Calculated properties

Crystal & Symmetry & Case & Method & Remark & Computed band gap E$_{g}$ [eV] & experimental value \\
\hline
barite-type SrSO$_{4}$ & - & - & revPBE & - & 5.8 & - \\
Cs2ZnGe3S8 & P21/c & - & optB88-vdW & it relaxed far from the starting structure & 1.9 & Cs2ZnGe3S8 (phase not stated): band gap = 3.32 eV \\
IrSb3 & Im-3 & - & r2SCANh & - & 0.8 & - \\
HgIn$_{2}$Se$_{4}$ & I$\bar{4}$, tetragonal & at the r2SCAN+rVV10 geometry & PBEsol with ACBN0's U's & - & 1.3 & band gap = 1.58 eV (experimental column of Table 2) \\
Cd4P2I3 & Pbca & - & HSE06 & - & 2.3 & - \\
trigonal Mg$_{3}$Sb$_{2}$ & - & at the r2SCAN+rVV10 geometry & HSE06 & - & 0.6 & band gap = 0.82 eV (0 K) \\
EuCdGeSe4 & Ama2 & - & B3LYP & - & 2.2 & band gap = 2.25 eV (orthorhombic) \\
YAG (Y3Al5O12) & Ia-3d & - & vdW-DF2 & - & 4.5 & optical gap = 6.4 eV (garnet, single crystal) \\
skutterudite CoSb$_{3}$ & - & structure relaxed at the r²SCAN level & r2SCAN0 & - & 1.4 & band gap = 0.2 eV (skutterudite, approximate) \\
Cs$_{2}$MgSn$_{3}$Se$_{8}$ & P2$_{1}$2$_{1}$2$_{1}$, orthorhombic & - & RPBE & it relaxed far from the starting structure & 1.6 & band gap = 1.92 eV (orthorhombic) \\
B2 TlBr & - & - & r2SCAN0 & - & 3.5 & band gap = 2.68 eV (cubic, 298 K) \\
K$_{2}$CuGa$_{3}$Se$_{6}$ & C2/c, monoclinic & at the r2SCAN+rVV10 geometry & DD-RSH-CAM with spin-orbit coupling & - & 3.1 & - \\
Cs$_{2}$HgSe$_{2}$ & Pbam, orthorhombic & - & PBE & - & 1.8 & optical gap = 2.9 eV (powder, diffuse reflectance onset) \\
CsCuZrS$_{3}$ & Cmcm, orthorhombic & - & HSE06+D3 & - & 1.5 & band gap = 1.42 eV (diffuse reflectance) \\
alpha-Cd$_{3}$P$_{2}$ & - & structure relaxed at the r²SCAN level & PBE0 & - & 1.3 & band gap = 0.5 eV \\
3R-ZrCl$_{2}$ & - & - & r2SCANh & - & 1.5 & - \\
Ba2YInTe5 & Cmc21 & on the r2SCAN+rVV10 structure & r2SCAN0 & - & 2.2 & band gap = 1.36 eV (powder, diffuse reflectance) \\
Rb$_{4}$Ge(P$_{2}$S$_{6}$)$_{2}$ & C2/c, monoclinic & at the r2SCAN+rVV10 geometry & DD-r2SCANH with spin-orbit coupling & - & 4.1 & Rb4Ge(P2S6)2 (monoclinic): band gap = 3.0 eV \\
CsSCN & Pnma, orthorhombic & - & HSEsol & - & 5.4 & - \\
K3B6O10Br & R3m & - & PBE0 & - & 7.4 & - \\
marcasite-type OsP$_{2}$ & Pnnm, orthorhombic & structure relaxed at the r²SCAN level & QSGW with the vertex & - & 1.3 & band gap = 1.13 eV (powder, 298 K, diffuse reflectance) \\
Ag$_{5}$SbS$_{4}$ & Cmc2$_{1}$, orthorhombic & - & HSE06+D3 & - & 1.5 & band gap = 1.6 eV (stephanite) \\
Sn$_{2}$Ta$_{2}$O$_{7}$ & Fd$\bar{3}$m, cubic & - & r2SCAN & - & 1.6 & - \\
HgCl$_{2}$ & Pnma, orthorhombic & - & rVV10 & - & 2.4 & band gap = 4.4 eV \\